Calculated properties

Compound	Space group	Case	Theory	Result	experiment
Pd2Si	Immm	-	GGA-PBEsol	volume 14 Å³/atom	Pd2Si (P-62m): volume 13.94 Å³/atom (diffraction)
RbAsS2	Cc	+2% biaxial strain in (010), no Poisson relaxation	HSE	calculated smallest direct gap 2.855 eV	-